First-principles data

| Crystal | Space group | Theory | Remark | Result | lab value |
|---|---|---|---|---|---|
| In2BeS4 | P21/m | DFT-HSE06 | - | calculated smallest direct gap 2.78 eV | - |
| vacancy-ordered double perovskite PdK2Cl6 | Fm-3m | r2SCAN+rVV10 | - | calculated smallest direct gap 1.25 eV | - |
| Y6TeO12 | R-3 | DFT-HSE06 | - | calculated smallest direct gap 4.91 eV | - |
| La2GeI2 | R-3m | DFT-HSE06 | - | calculated smallest direct gap 0.72 eV | - |
| GaScS3 | Cmc21 | DFT-HSE06 | - | calculated smallest direct gap 2.69 eV | - |
| orthorhombic GeS | - | DFT-HSE06 | - | calculated smallest direct gap 1.71 eV | smallest direct gap 1.59 eV (single crystal, 295 K, photoreflectance) |
| NiPdO4 | P21/c | DFT-HSE06 | - | calculated smallest direct gap 1.05 eV | - |
| rutile MnO2 | - | r2SCANh | - | calculated smallest direct gap 1.95 eV; theoretical density 5.30 g/cm³ | band gap 0.26 eV (β), density 5.026 g/cm³ (rutile) |
| TiCaBr6 | C2 | rev-vdW-DF2 | - | calculated smallest direct gap 1.45 eV | - |
| NiScAs | F-43m | DFT-HSE06 | - | calculated smallest direct gap 1.63 eV | - |
| AgSmSe2 | P-421m | DFT-HSE06 | 4f levels left out | calculated smallest direct gap 1.77 eV | - |
| YBiO2Br2 | P21/m | DFT-HSE06 | - | calculated smallest direct gap 4.67 eV | - |